PBE predicts that the (100) surface plane of HfTiC [Cmmm] (thickness t = 10.6 Å) has a work function of 3.44 eV.
PBEsol predicts that a (101̄0) thin film of FeSe (~10 Å thick, outermost Se replaced by Te) has a work function of 4.61 eV.
revPBE gives the (001) surface of W2MoSi6 [C222] (13.2 Å film) a work function of 4.12 eV.
As measured, NbC (Fm-3m) has a work function of 3.8 eV. r2SCAN predicts that the (001) surface plane of rock salt NbC (thickness t = 13.5 Å) has a work function of 3.58 eV.
LDA predicts that the (010) surface plane of ZrAs₂ [Pnma] (thickness t = 5.5 Å) has a work function of 4.69 eV.
PBE predicts that the (110) surface plane of HfNbC₂ [P4/mmm] (thickness t = 6.9 Å) has a work function of 3.34 eV.
PBEsol gives the (001) surface plane of Ni₃Sn₂Sb₂ [C2/m] (thickness t = 15.4 Å) a work function of 4.47 eV.
PBEsol predicts that the (110) surface plane of LiPd₂Sn [Fm3̄m] (thickness t = 8.9 Å) has a work function of 4.34 eV.
WC predicts that the (100) surface plane of CoNiGeSi [P2₁] (thickness t = 13.7 Å) has a work function of 4.54 eV.
PBE gives the (112̄0) surface plane of O3-NaRhO₂ (thickness t = 9.4 Å) a work function of 3.60 eV.
Experiment gives Cr (Im-3m) a work function of 4.5 eV. PBE gives the (110) surface plane of Cr [Im3̄m] (thickness t = 10.0 Å) (remark: doubtful) a work function of 3.85 eV.
LDA predicts that a sheet of HfTaSe2Te2 [Pm] (2 layers) (remark: doubtful) has a work function of 5.11 eV.
RPBE predicts that a sheet of ZrSnSe4 (remark: doubtful) has a work function of 5.61 eV.
LDA predicts that the (010) surface plane of FeNiB [Ima2] (thickness t = 5.0 Å) has a work function of 3.85 eV.
LDA predicts that the (010) surface plane of Ti₂Ni₂GeSi [P2₁/m] (thickness t = 5.5 Å) has a work function of 4.60 eV.
r2SCAN gives the (010) surface plane of W₃SiGe₅ [Fmm2] (thickness t = 21.2 Å) a work function of 4.36 eV.
PBEsol gives the (110) surface plane of WMoSi₄ [C2/m] (thickness t = 11.8 Å) a work function of 5.05 eV.
In experiments on NbSe2 (P63/mmc), the work function is 5.9 eV. optB88-vdW gives an ultrathin sheet of NbSe₂ [R3̄m] (N = 2 layers) a work function of 5.20 eV.
PBEsol predicts that the (100) surface of TaNbRu2 [P2/m] (9.0 Å film) has a work function of 4.51 eV.
PBE predicts that the (110) surface of L10 PdAu [P4/mmm] (6.0 Å film) has a work function of 5.34 eV.
rSCAN gives the (101̄0) surface plane of GaAl [R3̄m] (thickness t = 10.1 Å) a work function of 4.23 eV.
LDA predicts that the (11-20) surface of NiTeSe [P3m1] (5.6 Å film) has a work function of 5.04 eV.
r2SCAN gives an ultrathin sheet of NiGaS₂Br₂ a work function of 5.78 eV.
revPBE predicts that the (100) surface of HfTa2O6 [I4/mmm] (5.3 Å film) has a work function of 2.56 eV.
LDA predicts that an ultrathin sheet of VOCl has a work function of 5.35 eV.
PBE predicts that a (101) thin film of Al₂Cu (ca. 10 Å thick) has a work function of 4.52 eV.
When MoSe2 (hexagonal monolayer, P63/mmc) is measured, the work function is 4.35 eV (monolayer, film, 300 K, UPS). vdW-DF gives an ultrathin sheet of MoSe₂ [P2₁/m] (thickness 1 layer) (remark: doubtful: the k-mesh, or the interpolation on it, may be too coarse) a work function of 5.18 eV.
r2SCAN gives the (010) surface plane of Ru₂Pt [Immm] (thickness t = 9.6 Å) a work function of 4.99 eV.
r2SCAN predicts that the (101) surface plane of RuNiSi₄ [P4/mmm] (thickness t = 9.6 Å) has a work function of 5.15 eV.
PBE predicts that the (110) surface of B2 HfRu [Pm-3m] (13.6 Å film) has a work function of 4.27 eV.
PBEsol gives the (001) surface of WMo2 [Fmmm] (13.3 Å film) a work function of 4.62 eV.
LDA gives the (112̄0) surface plane of FePd [R3̄m] (thickness t = 6.7 Å) a work function of 4.48 eV.